First-principles data

When SnSb2Se3S (space group P21/m, #11) is calculated with r2SCAN+rVV10, the net magnetic moment is 0.00 μB per atom.
We ran r2SCAN on a (111)-oriented surface of Zr4IrSi4 (space group C2/m, #12) and found that its surface energy is 2.17 J/m².
We ran r2SCAN on Ca3YTiNb3O12 (space group Pc, #7) and found that its lowest optical vibration at Γ is 92 cm⁻¹ and its highest vibration at Γ, without the longitudinal shift is 575 cm⁻¹.
We ran r2SCAN on the (111) surface of MgSc2WO4N2 (space group P1) (remark: may be polar) and found that its surface energy is 1.51 J/m².
We ran r2SCAN+rVV10 on Cr2SnBi4 (space group P21/m, #11) and found that its net magnetic moment is 0.00 μB per atom.
We ran r2SCAN+rVV10 on the (211) surface of AsTe3 (space group Ia-3d) and found that its work function is 4.70 eV.
When SrGa2S4 (space group Cccm, #66) is calculated with r2SCAN, the formation energy is -1.36 eV per atom.
We ran r2SCAN on LiVWO6 (space group Cm) and found that its net magnetic moment is 0.00 μB per atom.
When YRh3In2 (space group P-3m1) is calculated with the RPA on the bulk modulus (on r2SCAN's orbitals), the bulk modulus by the RPA is 145 GPa.
When HfCuGeAs (space group P4/nmm, #129) is calculated with r2SCAN, the formation energy is -0.56 eV per atom.
We ran r2SCAN on BaLu2Se4 (space group Pnma, #62) and found that its density is 6.83 g/cm³, its energy above competing phases is -57 meV/atom and its cohesive energy is 5.21 eV/atom. In the lab, BaLu2Se4 (Pnma) shows a density of 6.97 g/cm³ (CaFe2O4 type, X-ray).
When BaLaYHfO6 (space group P21) is calculated with HSE06, the calculated band gap is 5.98 eV.
We ran r2SCAN on YScAl2O6 (space group I41/a, #88) and found that its formation energy is -3.60 eV per atom.
When MgZnGa2O5 (space group Pna21, #33) (spin-paired calculation) is calculated with r2SCAN+U, the density is 5.64 g/cm³.
When TiNb2O4 (space group P-1, #2) is calculated with r2SCAN+U, the density is 5.82 g/cm³ and the energy above competing phases is 70 meV/atom.
When rock salt SrO (space group Fm-3m, #225) is calculated with r2SCAN, the bulk modulus is 94 GPa. When it is measured, the bulk modulus is 88 GPa (ultrasonic pulse-echo).
We ran r2SCAN+rVV10 on ScAs3S6 (space group C2/m) and found that its density is 3.31 g/cm³, its energy above competing phases is 85 meV/atom and its cohesive energy is 3.78 eV/atom.
We ran r2SCAN on Cu2GaGe (space group P21, #4) and found that its net magnetic moment is 0.00 μB per atom.
When Cr9Te (space group P4/mmm, #123) is calculated with r2SCAN+rVV10 (remark: the magnetic order is undecided), the net magnetic moment is 0.40 μB per atom.
We ran r2SCAN+rVV10 on MgV2Se3 (space group P63/mcm, #193) and found that its bulk modulus is 81 GPa.
When CuAl3O5 (space group P21/m) is calculated with r2SCAN, the volume is 9.7 Å³ per atom.
We ran r2SCAN on BaCu4N2 (space group P1) and found that its net magnetic moment is 0.02 μB per atom.
We ran r2SCAN on CrGa4Ge (space group Cm) and found that its density is 6.12 g/cm³, its energy above competing phases is 72 meV/atom, its cohesive energy is 3.14 eV/atom and its states at Fermi level is 0.17 per eV per atom.
We ran r2SCAN+rVV10 on Mo3Bi (space group P-3m1) and found that its formation energy is 0.04 eV per atom.